GW (G0W0@PBE) gives Ru4GeSi3 [R3] a computed E_g^dir of 0.435 eV.

Measurements on unstrained BaTiO3 (P4mm) find a smallest direct gap of 3.05 eV (298 K, optical absorption). r2SCANh gives rhombohedral BaTiO3 [R3m, #160] (uniaxial strain ∥ [0001]: +0.8%) a computed E_g^dir of 3.942 eV.

As measured, HgS (F-43m) has an optical gap of 0.54 eV (film, absorption edge from transmission and reflection). HSE predicts that beta-HgS has a computed E_g^dir of 0.247 eV.

HSE gives CdHg2Se3 [Cm] a computed E_g^dir of 0.384 eV.